Calculated properties

Task: estimate the isotropic Eliashberg theory in r²SCAN result for fcc Pb (mu star: 0.09).
Answer: r2SCAN superconducting transition temperature from isotropic Eliashberg theory 8.1 K and superconducting gap in r2SCAN 1.63 meV
As measured, it has a superconducting temperature of 7.22 K (cubic).

Q: What does r²SCAN give for In3GaP4 (P-43m) (gap: name G₀W₀ from r²SCAN gap 1.637 direct_gap 1.637, wavelength: 589)?
A: The linear absorption coefficient at a wavelength of 589 nm is 4.01 per μm and the calculated Kane energy E_P of the lowest direct interband transition is 12.88 eV.

Q: What does HSE give for rhombohedral CsGeI3?
A: The HSE06 cost of alternation between chains (X) is 0.29 eV/Å², the cost of X-point alternation along one chain with the HSE06 hybrid functional is 6.1 eV/Å² and the min. tilt force constant k_tilt (HSE06) is 0.01 eV/Å² for each anion that moves.

Task: estimate the HSE result for EuH2 (Pnma).
Answer: volume in HSE06 14.03 Å³ per atom, coupling of the nearest spins in HSE06 (positive if ferromagnetic) 2.32 meV, sum of one spin's couplings in HSE06 9.7 meV and Curie-Weiss temperature in HSE06 48 K
Experimentally, it has a volume of 14.20 Å³/atom (diffraction) and a Curie-Weiss temperature of 25 K (polycrystal, inverse susceptibility).

Task: estimate the r²SCAN result for wurtzite ZnSe (No. 186).
Answer: energy to dissolve one formula unit of the magnesium compound in the host 86 meV per formula unit, energy to dissolve one formula unit of the host in the rock-salt magnesium compound 738 meV per formula unit and energy of the random half-and-half alloy on the host's lattice, above the two compounds 16 meV per formula unit

Task: estimate the r²SCAN result for Mg3ZnO4 (No. 221).
Answer: atomic volume 9.4 Å^3/atom

Q: What does r²SCAN give for wurtzite AlN (No. 186)?
A: The p-type doping limit above the VBM is 0.20 eV and the depth of the n-type pinning level below the bottom of the conduction band is -0.24 eV.

Task: estimate the r²SCAN result for Ga4As3P (No. 215) (gap: name G₀W₀ from r²SCAN gap 1.805 direct_gap 1.805, wavelength: 589).
Answer: linear absorption coefficient at a wavelength of 589 nm 2.83 per μm and calculated Kane energy E_P of the lowest direct interband transition 17.40 eV

Q: What does HSE give for cubic perovskite RbPdF3?
A: The Heyd–Scuseria–Ernzerhof (HSE06) energy gap E_g is 3.61 eV.

Task: estimate the r²SCAN result for hexagonal ZnS.
Answer: vibrations' share of the magnesium compound's zinc blende above its rock salt, at 1000 K 9 meV per formula unit

Task: estimate the r²SCAN result for cubic CsGeCl3 (No. 221).
Answer: mass density 3.52 g/cm^3 and cohesive energy 3.19 eV/atom
In the lab, CsGeCl3 (hexagonal) shows a density of 3.15 g/cm³ (298 K).

Q: What does r²SCAN give for RbGeCl3 (No. 160)?
A: The ΔH_f is -1.48 eV/atom.

Task: estimate the r²SCAN result for Pb2Bi (No. 71).
Answer: atomic volume 31.5 Å^3/atom

Q: What does HSE give for tetragonal KNbO3?
A: The lattice parameter of the cubic structure calculated with HSE06 is 3.981 Å, the lowest IR-active phonon frequency in HSE06 is -245 cm⁻¹, negative if imaginary, the HSE06 stabilization energy of the most favorable polar distortion is 68.7 meV per formula unit, the HSE06 spontaneous polarization at the energy minimum is 56.8 μC/cm² and the HSE06 mode effective charge of the polar phonon is 11.70 e.

Task: estimate the GGA-PBEsol result for Eu2MgH6 (No. 164) (valence: 2).
Answer: intra-atomic Coulomb energy U of the 4f states obtained by constraining occupation numbers 5.80 eV

Q: What does r²SCAN give for RbNbO3 (No. 99)?
A: The mass density is 4.64 g/cm^3, the energy above the convex hull of competing phases is 19 meV atom⁻¹ and the cohesive energy is 5.85 eV/atom.